Computed values

Experimentally, La (Fm-3m) has a bulk modulus of 23.1 GPa (fcc). When fcc La is calculated with GGA-PBEsol, the compression modulus is 27 GPa.
When GaV3C (space group Cmcm) is calculated with r²SCAN, the compression modulus is 195 GPa.
We ran r²SCAN+rVV10 on ScSb3Te6 (space group R-3m) and found that its compression modulus is 30 GPa.
We ran r²SCAN on RuRe2C (space group P-6m2) and found that its compression modulus is 394 GPa.
As measured, Be (hcp, P63/mmc) has a bulk modulus of 115 GPa (powder, 300 K, X-ray diffraction under compression). We ran r²SCAN+rVV10 on Be (space group P63/mmc) and found that its compression modulus is 125 GPa.
When Ta2Ni5Pd (space group P4/mmm) is calculated with r²SCAN, the compression modulus is 239 GPa.
We ran r²SCAN on Zr2AgH3 (space group P4/nmm) and found that its compression modulus is 130 GPa.
We ran GGA-PBEsol on Al2Tl2Hf8N5 (space group P-3m1) and found that its compression modulus is 156 GPa.